HSE06 predicts that ordered Al0.25Ga0.75P0.75As0.25 (R3m, no. 160) has a computed band gap of 2.2 eV.

PET-OMAD-S (machine-learned potential) predicts that ordered In0.4Ga0.6As0.8Sb0.2 (R3m, no. 160) (+2% (0001) biaxial strain, out-of-plane dimension fixed) has a lowest optical phonon at the zone centre (negative if imaginary) of 31.17 cm⁻¹.

r2SCAN predicts that YAl3O6 (R3) (+2.25% uniaxial strain along [0001]) has a computed smallest direct gap of 6.043 eV.

HISS gives SmRh3C (Pm-3m) a density of states within about 0.4 eV of the Fermi level of 0.924 states/eV per atom, a spin polarisation near the Fermi level of 85.76 % and a largest spin moment on one atom of 5.256 μB.

r2SCAN+D3(BJ)+SOC predicts that TiSiTa2C4 (P2/m, no. 10) (with the lattice vectors of TiAlTa2C4) has a density of states within about 0.2 eV of the Fermi level of 0.315 states/eV per atom.

PBEsol predicts that the tantalum iridium silicide TaIrSi (F-43m, no. 216) has an elastic constant C44 of 111.0 GPa, a Poisson's ratio (Hill average) of 0.327, a longitudinal speed of sound in a polycrystal of 5.191 km/s, a transverse speed of sound in a polycrystal of 2.634 km/s and an elastic Debye temperature of 341.1 K.

r2SCAN gives TiSiO4 (Cmmm, no. 65) a formation energy of -3.0 eV per atom.

LDA predicts that YHfTiIr2 (F222) has a volume of 20 Å³ per atom.

optB86b-vdW predicts that the platinum sulfide PtS (P42/mmc, no. 131) (biaxially strained by -1.6% in the (110) plane) (remark: without LO-TO splitting) has a highest zone-center phonon of 473 cm⁻¹.

PBEsol predicts that hexagonal Mn3Ge (P63/mmc) (-1.5% uniaxial strain along [0001]) (remark: without LO-TO splitting) has a highest zone-center phonon of 324 cm⁻¹.

PBEsol predicts that Lu2AgSn (Fm-3m) has a formation energy of -0.5 eV per atom.

LAK predicts that pyrite-type MgO2 (-4.5% (001) biaxial strain, out-of-plane dimension fixed) has a computed band gap of 5.0 eV. As measured, MgO2 (Pa-3) has an optical gap of 4.41 eV (nanostructure, UV-Vis absorption).

r2SCAN predicts that the tin lead silicide Sn2PbSi5 (P-42m, no. 111) (remark: without LO-TO splitting) has a highest zone-center phonon of 425 cm⁻¹.

GW (G₀W₀@HSE06) predicts that Li3PSe4 (Pmn21, no. 31) (under 1.5 GPa pressure) has a computed smallest direct gap of 3.775 eV.

LDA predicts that ordered Ta0.5Nb2.5Fe (I4/mmm, no. 139) has a density of states within about 0.2 eV of the Fermi level of 0.831 states/eV per atom, a spin polarisation near the Fermi level of 4.11 % and a largest spin moment on one atom of 0.567 μB.

DD-r2SCANH gives the gold chromium oxide AuCrO2 (Cmcm, no. 63) a computed band gap of 1.8 eV.